strontium titanate in R3m by DFT-LDA → average high-frequency dielectric constant 6.224, directionally averaged long-wavelength refractive index 2.495, birefringence Δn (n$_{e}$ − n$_{o}$) -0.019; vs experiment: SrTiO3 (Pm-3m): refractive index 2.49 (average index, visible); SrTiO3 (perovskite, Pm-3m): electronic permittivity 5.2; SrTiO3 (phase not stated): size of the birefringence 0.0024 (single crystal, fully 18O-substituted, approximate low-temperature maximum, under 1.40 kV/cm along [110], rotating analyzer)
ordered In$_{0.5}$Ga$_{0.5}$AlO$_{3}$ in Cm, under uniaxial strain of +0.5% in the [001] direction by DFT-LDA → harmonic mean of the directional hole effective masses 1.061 mₑ, E$_{strain}$ 0.091 meV/atom, uniaxial stress (tension positive) 0.423 GPa
Cd$_{2}$AsCl in P3m1 by PET-OMat-S (machine-learned potential) (remark: without LO-TO splitting) → top zone-centre optical mode 202 cm-1
TiPtS$_{2}$Se$_{2}$ in C2/m by rVV10 → V/N 21.5 Å^3/atom
PtSn$_{2}$S$_{6}$, 2D sheet by revTPSS → ionization potential (IP) 6.44 eV
LaTaO$_{2}$Te$_{2}$ in R$\bar{3}$m by SevenNet-l3i5 (machine-learned potential) → frequency of the lowest Γ-point optical mode (negative values denote imaginary frequencies) 39.68 cm-1
ordered Sn$_{0.5}$Si$_{0.5}$C in P$\bar{4}$m2, under uniaxial strain of -1.6% in the [100] direction by DFT (PBE) → harmonic mean of the directional hole effective masses 0.376 mₑ, E$_{strain}$ 3.564 meV/atom, uniaxial stress (tension positive) -5.262 GPa
Li2W2O7 in P-1, +1% biaxial strain in the (001) plane by GLLB-SC (remark: doubtful) → CBM effective mass 4.01 mₑ
Ru$_{2}$ZrN$_{3}$ in I4/mmm by PET-OMat-S (machine-learned potential) → frequency of the lowest Γ-point optical mode (negative values denote imaginary frequencies) -371.8 cm-1
Heusler ZnCo$_{2}$Ge, lattice fixed to that of FeCo$_{2}$Ge by DFT (PBEsol) (remark: doubtful) → average DOS within approximately ±0.2 eV of the Fermi level 0.644 states/eV per atom, spin polarization near E$_{F}$ 19.51 %
AgMgAuSn in F$\bar{4}$3m, pressurized to 3 GPa by DFT (r2SCAN) → V/N 18.6 Å^3/atom
SrLaGaO4 in I4mm, -1% uniaxial strain along [110] by WC → harmonic mean of the directional hole effective masses 2.232 mₑ, E$_{strain}$ 0.805 meV/atom, uniaxial stress (tension positive) -1.978 GPa
CuIn2AsS2 in I-4m2 by LAK (remark: doubtful: the gap is so narrow that the bands may be inverted) → harmonic mean of the directional hole effective masses 0.189 mₑ
KAlSiO4 in P31c, -3% biaxial strain in the (0001) plane, other dimensions held by HSE06@PBE → calculated energy band gap 6.55 eV
calcite-type zinc carbonate, under biaxial strain of +1% in the (0001) plane by HSE06@PBE → calculated minimum vertical band gap 6.807 eV
SbVS$_{4}$ in P6$_{3}$/mmc, spin-paired calculation by vdW-DF-cx → average DOS within approximately ±0.4 eV of the Fermi level 0.648 states/eV per atom
TaWMoN$_{3}$ in P3m1, under biaxial strain of +2% in the (0001) plane by DFT (r2SCAN) → average DOS within approximately ±0.2 eV of the Fermi level 0.471 states/eV per atom
Mg$_{3}$SnSi$_{2}$N$_{6}$ in P31m, +2% (11$\bar{2}$0) biaxial strain, out-of-plane dimension fixed by PET-OMAD-S (machine-learned potential) → E$_{strain}$ 9.484 meV/atom, average in-plane normal stress (+ tensile, − compressive) 6.183 GPa
LaCrTeO$_{6}$ in P$\bar{3}$1c by SCAN (remark: doubtful: it includes the strain energy of another functional's geometry) → enthalpy of formation -2.47 eV per atom
CuNi$_{3}$ in Pm$\bar{3}$m, pressurized to 8 GPa by DFT (PBE) → V/N 10.7 Å^3/atom
thortveitite-type indium germanate in C2/m, under uniaxial strain of +0.8% in the [100] direction by DFT (PBE) → V/N 13.5 Å^3/atom; vs experiment: unstrained In2Ge2O7 (C2/m): volume 12.73 Å³/atom (300 K, diffraction)
IrNbS in Pmn2$_{1}$ by DFT-LDA → CBM effective mass 0.61 mₑ
WMoS2Se2 in P3m1, -1% uniaxial strain along [11-20] by PBE+D3(BJ) → cell parameter a 3.211 Å, c lattice constant 24.89 Å, density 7.546 g/cm3, ⟨d$_{NN}$⟩ 2.454 Å, minimum first-shell distance around Mo 2.400 Å, maximum first-shell bond length around molybdenum 2.526 Å
TaNb$_{2}$WRu$_{2}$ in P4mm, under biaxial strain of +1.5% in the (110) plane by rev-vdW-DF2 → average DOS within approximately ±0.2 eV of the Fermi level 0.883 states/eV per atom
ordered MnS$_{0.5}$Te$_{0.5}$ in Pm, under uniaxial strain of +0.75% in the [100] direction by DFT (PBE) → V/N 25.4 Å^3/atom
tantalum nitride in P6$_{3}$/mmc by DFT (PBEsol) → V/N 10.6 Å^3/atom; vs experiment: volume 9.89 Å³/atom (diffraction)
SnHfO$_{4}$ in Cmmm by WC → V/N 12.5 Å^3/atom
β-silver iodide in P6$_{3}$mc by GLLB-SC → calculated minimum vertical band gap 2.543 eV; vs experiment: band gap 2.8 eV (wurtzite, 300 K)
NiCuAl3 in P3m1, +1.2% shear strain between [1-100] and [0001] by EAM (force field) → E$_{strain}$ 0.132 meV/atom, shear stress 0.222 GPa
lead-tin yellow type I (Pb$_{2}$SnO$_{4}$) in P4$_{2}$/mbc, under biaxial strain of -2.4% in the (100) plane by DFT (PBE) → calculated energy band gap 2.16 eV
FeAlO$_{3}$ in R32, pressurized to 4 GPa by DFT-LDA → net magnetization 0.00 Bohr magnetons per atom; vs experiment: FeAlO3 (orthorhombic, Pna21) at ambient pressure: saturation moment per atom 0.08 μB (powder, approximate, spontaneous magnetization per Fe)
BaCa$_{2}$PbO in P4/mmm, under biaxial strain of +1% in the (100) plane by SevenNet-0 (machine-learned potential) → frequency of the lowest Γ-point optical mode (negative values denote imaginary frequencies) 21.15 cm-1